1. ZnSnPSb (space group Cc): HSE06 atomic volume 26.8 A^3/atom
2. B<sub>5</sub>N<sub>4</sub>P (space group #119): SG4 atomic volume 6.8 A^3/atom
3. AuNb<sub>2</sub> (space group #129): MACE-MPA-0 (machine-learned potential) atomic volume 18.0 A^3/atom
4. Ba2GeO4 (space group I4/mmm): rigid-ion Morse (force field) atomic volume 14.6 A^3/atom
5. Al2Ga4SeS5 (space group Cm): HSE06+D3 atomic volume 22.7 A^3/atom
6. Rb<sub>3</sub>CsOBr<sub>2</sub> (space group #71): r2SCAN atomic volume 38.9 A^3/atom
7. SnSrBa<sub>2</sub>O (space group #123): HSE06 atomic volume 30.9 A^3/atom
8. Zn<sub>2</sub>HgCdS<sub>4</sub> (space group #82): LDA atomic volume 21.1 A^3/atom
9. PoHgSe<sub>2</sub> (space group #12): rVV10 atomic volume 29.8 A^3/atom
10. tetragonal Ni₂InZn (space group I4/mmm): PET-OMat-S (machine-learned potential) atomic volume 13.8 A^3/atom
11. LiCsTeBr<sub>4</sub>Cl<sub>2</sub> (space group #5): mBEEF (remark: doubtful: the cell isn't fully relaxed) atomic volume 37.3 A^3/atom
12. GaCuY<sub>2</sub> (space group #123): MACE-MPA-0 (machine-learned potential) atomic volume 22.2 A^3/atom
13. BaAg2SnTeS2Se (space group P1): PBEsol atomic volume 26.9 A^3/atom
14. Sr2PtCd3Ga4 (space group P-4m2): PET-MAD-S 1.6 (machine-learned potential) atomic volume 22.4 A^3/atom
15. ZnBeS<sub>2</sub> (space group #8): PBEsol atomic volume 16.5 A^3/atom
16. PdPtSc<sub>2</sub> (space group #225): r2SCAN atomic volume 17.7 A^3/atom
17. SnZnCs<sub>2</sub>Te<sub>2</sub>Se<sub>2</sub> (space group #5): LDA atomic volume 32.9 A^3/atom
18. VCrCl4I2 (space group C2/m): r2SCAN+rVV10 (remark: not the ground state) atomic volume 28.4 A^3/atom
19. Ca5Pd2 (space group C2/c): r2SCAN atomic volume 30.1 A^3/atom
20. Co<sub>4</sub>ScY<sub>3</sub>Mg<sub>6</sub> (space group #8): PBEsol atomic volume 20.4 A^3/atom
21. Sn<sub>8</sub>PdCuLa<sub>4</sub> (space group #8): PBEsol atomic volume 26.0 A^3/atom
22. HfAgCu4 (space group F-43m): PBEsol atomic volume 13.5 A^3/atom
23. D0a Pt<sub>3</sub>Nb: PET-OMat-S (machine-learned potential) atomic volume 16.0 A^3/atom [observed: Pt3Nb (P21/m): volume = 15.35 Å³/atom (diffraction)]
24. AlCu<sub>4</sub> (space group #87): EAM (force field) atomic volume 12.9 A^3/atom